DFT results

Crystal  Symmetry  Theory  Volume per atom [Å^3/atom]  measured
TaC (tantalum carbide)  P-62m  SevenNet-0 (machine-learned potential)  12.1  TaC (Fm-3m): volume 11.04 Å³/atom (diffraction)